Computed values

Within PET-OMat-S (machine-learned potential), sphalerite (ZnS) (+1.5% uniaxial strain parallel to [001]) is found to have an average κL at 300 K of 32.32 W/mK, a lattice thermal conductivity perpendicular to the c axis at 300 K of 31.39 W/mK, a lattice contribution to the c-axis thermal conductivity at 300 K of 34.18 W/mK and an isotropic average of the lattice thermal conductivity tensor at 300 K in the absence of isotopic disorder of 35.77 W/mK. In the lab, unstrained ZnS (F-43m) shows a thermal conductivity of 27.2 W/(m K) (298 K, multispectral-grade CVD) and a thermal conductivity of 27 W/(m K) (300 K). In the lab, unstrained ZnS (zincblende, F-43m) shows a thermal conductivity of 26.4 W/(m K) (273 K, mineral).

Within PET-MAD-S 1.6 (machine-learned potential), rock-salt CaTe (Fm-3m) (at 4 GPa) is found to have an average κL at 300 K of 16.37 W/mK and an isotropic average of the lattice thermal conductivity tensor at 300 K in the absence of isotopic disorder of 17.34 W/mK.

Within PET-MAD-S 1.6+D3(BJ) (machine-learned potential), defect chalcopyrite Ga2CdS4 is found to have an average κL at 300 K of 7.264 W/mK, a lattice thermal conductivity perpendicular to the c axis at 300 K of 7.245 W/mK, a lattice contribution to the c-axis thermal conductivity at 300 K of 7.304 W/mK and an isotropic average of the lattice thermal conductivity tensor at 300 K in the absence of isotopic disorder of 7.458 W/mK.

Ruddlesden-Popper TiSr2O4 (-0.5% uniaxial strain parallel to [001]) was studied in PET-MAD-S 1.6 (machine-learned potential), where its average κL at 300 K equals 5.952 W/mK, its lattice thermal conductivity perpendicular to the c axis at 300 K equals 6.726 W/mK, its lattice contribution to the c-axis thermal conductivity at 300 K equals 4.402 W/mK and its isotropic average of the lattice thermal conductivity tensor at 300 K in the absence of isotopic disorder equals 5.971 W/mK. Measurements on TiSr2O4 (I4/mmm) find a thermal conductivity of 2.9 W/(m K) (film, 200 nm, along c, 295 K, time-domain thermoreflectance).

Within PET-OMat-S (machine-learned potential), cubic diamond (C) (P = 16 GPa) is found to have an average κL at 300 K of 2583 W/mK and an isotropic average of the lattice thermal conductivity tensor at 300 K in the absence of isotopic disorder of 3578 W/mK. Experiment gives C (diamond, Fd-3m) at ambient pressure a thermal conductivity of 2100 W/(m K) (typical value).

cubic BAs (F-43m) was studied in GGA-PBEsol, where its average κL at 300 K equals 1228 W/mK and its isotropic average of the lattice thermal conductivity tensor at 300 K in the absence of isotopic disorder equals 1412 W/mK. Experiment gives BAs (F-43m) a thermal conductivity of 1180 W/(m K) (zincblende, single crystal, 298 K, isotopically pure 11B, highest of many spots, time-domain thermoreflectance).

moissanite-6H (SiC) (initially P63mc) was studied in PET-MAD-S 1.6+D3(BJ) (machine-learned potential), where its average κL at 300 K equals 379.3 W/mK, its lattice thermal conductivity perpendicular to the c axis at 300 K equals 412.7 W/mK, its lattice contribution to the c-axis thermal conductivity at 300 K equals 312.5 W/mK and its isotropic average of the lattice thermal conductivity tensor at 300 K in the absence of isotopic disorder equals 420.9 W/mK. When it is measured, the thermal conductivity is 4.9 W/(cm K) (6H, 298 K), the thermal conductivity is 4.9 W/(cm K) (6H, single crystal, in the basal plane, 300 K, n-type, N impurity 1e17 per cm3, longitudinal heat flow) and the thermal conductivity is 273 W/(m K) (6H, single crystal, along c, 300 K, semi-insulating).

Within PET-MAD-S 1.6 (machine-learned potential), Zn2TeS (P-4m2) is found to have an average κL at 300 K of 13.99 W/mK, a lattice thermal conductivity perpendicular to the c axis at 300 K of 15.07 W/mK, a lattice contribution to the c-axis thermal conductivity at 300 K of 11.82 W/mK and an isotropic average of the lattice thermal conductivity tensor at 300 K in the absence of isotopic disorder of 14.76 W/mK.